Computed values

| Compound | Symmetry | Case | experiment | Method | Remark | Result |
|---|---|---|---|---|---|---|
| titanium dioxide | P3_121 | - | TiO2 (phase not stated): density 4.2 g/cm³ (300 K) | r²SCAN | - | lattice parameter a 5.710 Å; unit-cell parameter c 6.273 Å; mass per unit volume 2.246 g/cm³; mean distance to the closest neighbouring atom 1.808 Å; shortest Ti–neighbor distance in the first coordination shell 1.808 Å; maximum first-shell bond length around titanium 1.808 Å |
| O8 Si1 Sn3 | Cmmm | +1% uniaxial strain along [001] | - | GGA-PBE | - | wavenumber of the lowest-lying optical phonon at the Brillouin zone centre (negative if imaginary) 122.8 cm⁻¹ |
| wurtzite boron phosphide | - | - | BP (zinc blende, F-43m): highest zone-centre phonon 794 cm⁻¹ (300 K, Raman scattering) | GGA-PBEsol | without LO-TO splitting | highest Γ-point phonon frequency 808 cm⁻¹ |
| Zr2CN | P4/mmm | -1.5% uniaxial strain along [001] | - | r²SCAN | - | N(E) within ~0.2 eV of EF 0.234 states/eV per atom; mean Fermi velocity ⟨vF⟩ 8.538 10⁵ m/s; strain energy per atom 4.385 meV per atom; uniaxial stress (+ tensile, − compressive) -7.713 GPa |